Simulation summary

[PET-OMat-S (machine-learned potential)] SiGe (Amm2): lowest ω_opt(Γ) (< 0 if imaginary) = 67.57 cm-1
[LDA] CuAsTe (P-3m1): lowest ω_opt(Γ) (< 0 if imaginary) = 37.93 cm-1
[HSE06] AuAgBaF6 (C2, #5), under +2.25% shear between [001] and [010]: lowest ω_opt(Γ) (< 0 if imaginary) = 32.57 cm-1
[PBEsol] CoMo3 (Cmmm, #65): lowest ω_opt(Γ) (< 0 if imaginary) = 59.17 cm-1, electron-phonon coupling constant λ = 0.421, electron mean free path at room temperature = 7.661 nm
[PBEsol] NiTiSi4 (R-3m, #166), -1.5% strain applied along the [11-20] axis: lowest ω_opt(Γ) (< 0 if imaginary) = 156.7 cm-1
[PBEsol] MnN (P-62m): lowest ω_opt(Γ) (< 0 if imaginary) = 83.69 cm-1
[PBEsol] zirconium nickel stannide (ZrNiSn) (P63mc, #186): lowest ω_opt(Γ) (< 0 if imaginary) = 114.1 cm-1
[SevenNet-l3i5 (machine-learned potential)] Rh2SrP2 (P3221, #154): lowest ω_opt(Γ) (< 0 if imaginary) = 86.07 cm-1
[PBEsol] gallium monoarsenide (GaAs) (P42/mnm, #136): lowest ω_opt(Γ) (< 0 if imaginary) = 15.97 cm-1, κ_l,avg (300 K) = 17.21 W m⁻¹ K⁻¹, κ_ph(300 K) perpendicular to the c axis = 14.90 W m⁻¹ K⁻¹, lattice contribution to the c-axis thermal conductivity at room temperature = 21.84 W m⁻¹ K⁻¹, average κ_L at room temperature (isotopically pure) = 17.45 W m⁻¹ K⁻¹ [expt.: GaAs (F-43m): thermal conductivity = 0.46 W/(cm K) (300 K), thermal conductivity = 46 W/(m K) (typical value), thermal conductivity = 0.46 W/(cm K), or 46 W/(m K) (high resistivity)]
[PBEsol] BaLi2GeO4 (I-42m, #121): lowest ω_opt(Γ) (< 0 if imaginary) = 132.6 cm-1, mean high-frequency relative permittivity = 3.457, polarization-averaged long-wavelength refractive index = 1.859, optical birefringence (extraordinary minus ordinary) = 0.023
[MACE-MPA-0 (machine-learned potential)] Pd4Ni (I4/mmm), -1% uniaxial strain along [110]: lowest ω_opt(Γ) (< 0 if imaginary) = 84.26 cm-1
[PET-MAD-S 1.6 (machine-learned potential)] CoRhMo2 (Pmmm, #47), +2.4% strain applied along the [001] axis: lowest ω_opt(Γ) (< 0 if imaginary) = 117.8 cm-1
[r2SCAN+D3(BJ)-ATM] dilithium oxide (Li2O) (Fm-3m, #225), +1.6% equibiaxial strain in (110): lowest ω_opt(Γ) (< 0 if imaginary) = 433.3 cm-1, mean high-frequency relative permittivity = 2.738, polarization-averaged long-wavelength refractive index = 1.655 [expt.: unstrained Li2O (Fm-3m): electronic permittivity = 2.68 (infrared reflectivity), refractive index = 1.644 (at 589 nm, handbook value)]
[PET-OMat-S (machine-learned potential)] Cr5W3 (P4/mmm, #123), in the unit cell of V3Cr5: lowest ω_opt(Γ) (< 0 if imaginary) = 78.52 cm-1
[PET-MAD-S 1.6 (machine-learned potential)] HfLi2P2 (P-3m1, #164): lowest ω_opt(Γ) (< 0 if imaginary) = 165.4 cm-1
[HISS] CuBiO4 (Cmmm, #65), +0.5% equibiaxial strain in (001) (remark: doubtful: it relaxed to a cell whose proportions differ from the given one's by over 8%): lowest ω_opt(Γ) (< 0 if imaginary) = -469.5 cm-1
[SevenNet-0+D3(BJ) (machine-learned potential)] silver antimony disulfide (AgSbS2) (Pnma, #62): lowest ω_opt(Γ) (< 0 if imaginary) = 12.11 cm-1
[r2SCAN] Pb3Rh5 (Cmmm, #65): lowest ω_opt(Γ) (< 0 if imaginary) = 66.96 cm-1
[PBEsol] Ga2Mo2LaC (P4/mmm, #123), in the unit cell of LaMo2Si2C: lowest ω_opt(Γ) (< 0 if imaginary) = 136.6 cm-1
[MACE-MPA-0 (machine-learned potential)] Bi2Ba5OSe (P4/mmm, #123), in the unit cell of Ba5Bi2OTe: lowest ω_opt(Γ) (< 0 if imaginary) = -76.10 cm-1
[r2SCAN+D3(BJ)-ATM] Ba2BiNbO6 (R-3), +1% biaxial strain in the (0001) plane: lowest ω_opt(Γ) (< 0 if imaginary) = -26.70 cm-1, mean high-frequency relative permittivity = 5.486, polarization-averaged long-wavelength refractive index = 2.342, optical birefringence (extraordinary minus ordinary) = -0.027
[r2SCAN] CaBaSe2 (P63/mmc, #194): lowest ω_opt(Γ) (< 0 if imaginary) = 52.86 cm-1
[r2SCAN+D3(BJ)] AlBr2I (P-1, #2), 2 GPa: lowest ω_opt(Γ) (< 0 if imaginary) = 44.68 cm-1
[optPBE-vdW] SnLa2MgO6 (R-3, #148): lowest ω_opt(Γ) (< 0 if imaginary) = -29.43 cm-1